crystal & space group & case & functional & remark & result & observed \\
\hline
C10H6Te2 & P-1, No. 2 & biaxially strained by -3.6% in the (001) plane & M06-HF & - & theoretical energy band gap 7.74 eV & - \\
NbSCl2 & C2 & - & PET-OMAD-S+D3(BJ) (machine-learned potential) & without LO-TO splitting & highest Γ-point phonon frequency 420 cm-1 & - \\
MgHg3S2Se2 & R3m, No. 160 & - & r2SCAN & - & formation energy -0.54 eV/atom & - \\
CaCu5-type GdCo5 & - & - & PBEsol & not the ground state & electronic density of states near the Fermi level (within about 0.2 eV) 1.628 states/eV per atom; spin polarisation in the vicinity of the Fermi level -74.44 %; maximum local spin moment 6.648 Bohr magnetons & - \\
InAlS3 & Pm-3m, No. 221 & - & PBEsol & doubtful & electronic density of states near the Fermi level (within about 0.2 eV) 0.936 states/eV per atom & - \\
n-decane (C10H22) & - & at 0.5 GPa & HSE06+D3 & - & theoretical energy band gap 8.18 eV & - \\
KRbCd2Rh2Cl12 & C2 & - & HSE06 & - & theoretical energy band gap 3.64 eV & - \\
TaCo3 & I4/mmm, No. 139 & lattice fixed to that of TaIr3 & PBEsol & - & mean distance to the closest neighbouring atom 2.723 Å; average Co-site bond length (12 nearest neighbors) 2.749 Å & - \\
C38H52N2O2 & P-1, No. 2 & - & r2SCAN+D4 & - & theoretical energy band gap 2.17 eV & - \\
CaCoS2O8 & C2/m, No. 12 & FM configuration & PBEsol+SOC & - & theoretical energy band gap 0.33 eV & - \\
ZrIr2SiGe & I4mm & -4.5% uniaxial strain along [001] & PBEsol & - & volume 15.6 Å³ per atom & - \\
AuCd-type NbPt & - & - & HSE06 & - & electronic density of states near the Fermi level (within about 0.2 eV) 0.566 states/eV per atom; average Fermi velocity 6.162 10⁵ m/s & - \\
BaCaCu4O6 & P21/m & - & PBEsol & - & bulk modulus K 56 GPa & - \\
Zr2Ir2GaAl & P-6m2, No. 187 & - & PET-OMAD-S (machine-learned potential) & - & G_VRH 26.01 GPa; Hill-averaged Young's modulus 73.62 GPa; elastic modulus C11 260.0 GPa; elastic modulus C12 181.7 GPa; elastic modulus C13 126.6 GPa; elastic modulus C33 122.2 GPa & - \\
WV2S2Se4 & P3m1, No. 156 & treated as non-magnetic & LDA & doubtful: it includes the strain energy of another functional's geometry & energy relative to the ferromagnetically initialized configuration -5.12 meV per V atom & - \\
Bi2O2Se & I4/mmm & +0.75% shear strain between [001] and [100] & PBEsol & - & average electron effective mass 0.16 m_0 & unstrained Bi2O2Se (tetragonal anti-ThCr2Si2 type, I4/mmm): electron mass = 0.17 m_e (single crystal, in the basal plane, Shubnikov-de Haas) \\
CrAu3 & P6_3/mmc, No. 194 & up-down-up-down spin configuration & PBEsol & - & magnetic moment per atom 0.00 μ_B/atom & - \\
VSe & P6_3/mmc, No. 194 & biaxially strained by +2.4% in the (10-10) plane & LDA & not the ground state & electronic density of states near the Fermi level (within about 0.2 eV) 1.165 states/eV per atom; average Fermi velocity 2.056 10⁵ m/s; spin polarisation in the vicinity of the Fermi level 65.64 %; maximum local spin moment 2.863 Bohr magnetons & - \\
Pt10PbGe & Pmmm, No. 47 & lattice fixed to that of Pt10SnPb & r2SCAN & - & θD from elastic constants 179.4 K & - \\
NdPd2Sn2 & I4/mmm & -3% uniaxial strain along [100], other dimensions held & HSEsol & - & maximum local spin moment 3.085 Bohr magnetons & - \\
Cu8Ru & I4/mmm, No. 139 & - & HSE06 & - & theoretical energy band gap 0.00 eV & - \\
Sc3Ni2Hg & P4/mmm & - & PBEsol & - & formation energy -0.51 eV/atom & - \\
V3B2 & P4/mbm & -1.6% biaxial strain in the (001) plane & r2SCAN & - & volume 9.6 Å³ per atom & unstrained V3B2 (P4/mbm): volume = 10.02 Å³/atom (diffraction) \\
Cu7Ag & P-6m2 & - & r2SCAN & - & a 5.195 Å; length of lattice vector c 4.205 Å; crystallographic density Dx 9.340 g/cm^3; mean distance to the closest neighbouring atom 2.547 Å; minimum first-shell distance around Cu 2.499 Å; maximum first-shell bond length around copper 2.696 Å & - \\
Na2VS2F & C2/m, No. 12 & - & PBEsol & - & bulk modulus K 54 GPa & - \\
C2H6S6 & P2_1/c, No. 14 & - & r2SCAN+D3(BJ) & - & crystallographic density Dx 1.602 g/cm^3; mean distance to the closest neighbouring atom 1.416 Å; a 8.594 Å; cell length b 3.912 Å; length of lattice vector c 14.48 Å; conventional unit cell angle β 108.7 degrees & - \\
In2Sb2S3Te3 & P2/m, No. 10 & - & LDA & doubtful & electronic density of states near the Fermi level (within about 0.2 eV) 0.263 states/eV per atom & - \\
CoFe & R-3m & - & PBEsol & - & magnetic moment per atom 1.96 μ_B/atom & CoFe (Pm-3m): saturation moment per atom = 2.42 μB (ordered alloy) \\
HfNb3In2 & P1, No. 1 & biaxially strained by -3% in the (001) plane & r2SCAN & - & maximum first-shell bond length around hafnium 3.631 Å; out-of-plane strain normal to (001) 2.752 % & - \\
Nb2Co & P-3m1, No. 164 & - & r2SCAN & - & crystallographic density Dx 8.633 g/cm^3; mean distance to the closest neighbouring atom 2.677 Å; a 4.467 Å; length of lattice vector c 5.449 Å; average Co-site bond length (8 nearest neighbors) 2.726 Å & - \\
Ti2CrN3 & I4/mmm, No. 139 & ε_biax = -2.25% in the (001) plane, all other strains zero & HSE06 & - & theoretical energy band gap 0.00 eV & - \\
Li2Ta2SeTe3 & P3m1, No. 156 & at 2 GPa & PET-OMat-S+D3(BJ) (machine-learned potential) & - & volume 19.8 Å³ per atom & - \\